Calculated properties

ZrV5C6 (space group C2/m, no. 12) was studied in DFT (r2SCAN), where its calculated bandgap energy equals 0.0 eV.

Within DD-RSH-CAM with spin-orbit coupling, Ga3AsTe2Se (space group Cm, no. 8) is found to have a calculated bandgap energy of 1.5 eV.

Within r2SCANh, In24Al7SbN32 (space group P1) is found to have a calculated bandgap energy of 0.9 eV.

Tl2SbAsO6 (space group R3) was studied in hybrid DFT (HSE06), where its calculated bandgap energy equals 3.2 eV.

Y11CrF36 (space group P1, no. 1) was studied in DFT (r2SCAN), where its calculated bandgap energy equals 3.3 eV.

Within hybrid DFT (HSE06), CuHg2InTe4 (space group Pmn2_1, no. 31) is found to have a calculated bandgap energy of 0.5 eV.

CaFe2O4-type strontium yttrate was studied in DD-RSH-CAM with spin-orbit coupling, where its calculated bandgap energy equals 6.7 eV. Experimentally, it has a band gap of 6.1 eV (vacuum-ultraviolet reflectance).

Within r2SCAN+rVV10, alpha-Ti2Se is found to have a calculated bandgap energy of 0.0 eV.

Within DD-RSH-CAM with spin-orbit coupling, chalcopyrite AIS is found to have a calculated bandgap energy of 1.9 eV. In experiments on it, the band gap is 1.9 eV (chalcopyrite, 298 K, low-temperature form).

Within hybrid DFT (HSE06), Hg8Se7S (space group F-43m, no. 216) is found to have a calculated bandgap energy of 0.0 eV.

Within GW (G0W0 from r2SCAN), In2TeSe (space group P-6m2, no. 187) (start: r²SCAN) is found to have a calculated bandgap energy of 1.0 eV.

Within DD-RSH-CAM with spin-orbit coupling, BaZnB2O5 (space group C2) is found to have a calculated bandgap energy of 7.8 eV.